DFT results

r2SCAN+SOC run on ordered ScTe0.5Se0.5 in R3m, P on the Te site, 1/7 substitution finished: density of states within about 0.4 eV of the Fermi level = 0.404 states/eV per atom
r²SCAN run on (101) Nb4GaGe surface in P4/mcc, 10.0 Å thick film finished: theoretical band gap = 0.00 eV
GGA-PBEsol run on CaScSb in I4/mmm finished: density of states within about 0.4 eV of the Fermi level = 1.018 states/eV per atom
r²SCAN run on triclinic BiTaO4, P on the O site (site 3 of 8), 1/16 substitution finished: theoretical widest gap near the Fermi level = 1.194 eV, theoretical gap between filled and empty levels = 1.194 eV; vs lab value: undoped BiTaO4 (P-1): band gap = 3.06 eV (powder, UV-vis diffuse reflectance)
optB86b-vdW run on NiAl5 in I4/mcm finished: density of states within about 0.4 eV of the Fermi level = 0.285 states/eV per atom
r²SCAN run on Fe2PtPdNi8 in P4/mmm, neutral Ni-on-Pt antisite, 48-atom supercell, elemental reference states finished: formation energy = 0.11 eV
r²SCAN run on ZrPd2Zn2, (100) film, about 11 Å thick (on the ordered crystal's own axes) finished: work function = 4.50 eV
r2SCAN+SOC run on Sc2CoNiGa10 in P4/mmm, neutral Sc monovacancy, 28-atom supercell, elemental reference states finished: formation energy = 2.47 eV
r2SCAN+D3(BJ) run on ZrSnSe4 in Cmc2_1 finished: formation energy = -0.96 eV per atom
GGA-PBEsol run on AuAg3 in I4/mmm, neutral Ag monovacancy (site 1 of 2), 32-atom simulation cell, Au-rich chemical potentials finished: formation energy = 0.96 eV
GGA-PBEsol run on BeZn3O4 in Pmn2_1, Ag on the Zn site (site 1 of 2), 1/12 substitution finished: net spin moment of the cell = 0.999 μB, largest spin moment on one atom = 0.297 μB
sX-LDA run on (100) InAl2P2Sb surface in I-4m2, 4.1 Å thick film finished: theoretical band gap = 1.70 eV
HSE03 run on ZrTaV2Ge2 in P4mm, neutral Ta-on-V antisite, 24-atom cell finished: density of states within about 0.4 eV of the Fermi level = 0.343 states/eV per atom
DD-r2SCANH run on TaS2H in R3m, neutral S monovacancy (site 2 of 2), 28-atom simulation cell finished: theoretical widest gap near the Fermi level = 1.246 eV, theoretical gap between filled and empty levels = 1.246 eV
r²SCAN run on (010) Ga3NPAs surface in Imm2, 5.5 Å thick film finished: surface energy = 0.89 J/m²
DFT-LDA run on VMoF6 in R-3, neutral vanadium monovacancy, 32-atom supercell, elemental reference states (remark: doubtful: it includes the strain energy of another functional's geometry) finished: formation energy = 2.33 eV
r2SCAN+rVV10 run on Sr2CoCuP2 in P-6m2, neutral P monovacancy (next to 3 Cu), 24-atom supercell, elemental reference states finished: formation energy = 3.63 eV
HSE run on BaTiO3 in Amm2, Te on the Ti site, 1/6 substitution finished: theoretical widest gap near the Fermi level = 3.183 eV, theoretical gap between filled and empty levels = 3.183 eV; vs lab value: undoped BaTiO3 (perovskite, P4mm): band gap = 3.3 eV (approximate)
HSE run on HfZr2TiN4 in P3m1 finished: density of states within about 0.4 eV of the Fermi level = 0.221 states/eV per atom
HSE run on ScTiNi in P-62m, Mg on the Sc site, 1/9 substitution finished: density of states within about 0.4 eV of the Fermi level = 0.520 states/eV per atom
r2SCAN+rVV10 run on (110) PtAl3 surface in Pnma, 7.6 Å thick film finished: density of states within about 0.2 eV of the Fermi level = 0.356 states/eV per atom
r²SCAN run on ZnIn2S4, Cd substituting for In (4-fold site) in a sheet, 1 in 8 (remark: doubtful: the moment doesn't fit the electron count, so bands are partly filled on this k-mesh) finished: net spin moment of the cell = 0.556 μB, largest spin moment on one atom = 0.092 μB
r²SCAN run on CrRh2Sn in I4/mmm, neutral Rh-on-Sn antisite, 32-atom cell, from the pure elements finished: formation energy = 2.05 eV
r²SCAN run on ErPd2Sn, (110) slab, approx. thickness 9 Å, Y instead of the outermost Er finished: work function = 3.40 eV